Computed values

MgSc2Se4 (space group Imma) by DFT (r2SCAN) → bulk modulus B 56 GPa
CuAl2-type dimolybdenum boride by DFT (r2SCAN) → bulk modulus B 305 GPa; vs experiment: bulk modulus = 310 GPa (powder, XRD in a diamond anvil cell to 40 GPa)
triclinic NiAl2CrO6 (space group P1, triclinic) by r2SCAN+U → bulk modulus B 228 GPa
Cs2PdF4 (space group P42/mnm) by r2SCAN+rVV10 → bulk modulus B 21 GPa
orthorhombic LaAgAu (space group Imm2, orthorhombic) by DFT (r2SCAN) → bulk modulus B 68 GPa
orthorhombic LiAg2I3 (space group Cmme, orthorhombic) by r2SCAN+rVV10 → bulk modulus B 15 GPa
rhombohedral Li8TlPb (space group R-3m, rhombohedral), nonmagnetic calculation by DFT (r2SCAN) → bulk modulus B 23 GPa
hexagonal HfCo6BP3 (space group P-6m2, hexagonal) by DFT (r2SCAN) → bulk modulus B 244 GPa
orthorhombic Ba2Os2Ir2B (space group Imm2, orthorhombic) by DFT (r2SCAN) → bulk modulus B 116 GPa
cubic AlSb (aluminium antimonide) (space group F-43m, cubic) by r2SCAN+rVV10 → bulk modulus B 57 GPa; vs experiment: bulk modulus = 57.3 GPa (4-coordinated)
cubic Cs2NaAlF6 (space group Fm-3m, cubic) by DFT (r2SCAN) → bulk modulus B 44 GPa
rhombohedral CsGa19Ge17Te18 (space group R3m, rhombohedral) by r2SCAN+rVV10 → bulk modulus B 16 GPa
orthorhombic YIrGa (space group Pnma, orthorhombic) by DFT (r2SCAN) → bulk modulus B 133 GPa
rhombohedral LiMgF3 (space group R-3, rhombohedral) by DFT (r2SCAN) → bulk modulus B 71 GPa
La2ScAlO6 (space group P21/c) by DFT (r2SCAN) → bulk modulus B 178 GPa
hexagonal V2Be3As (space group P63/mmc, hexagonal) by DFT (r2SCAN) → bulk modulus B 174 GPa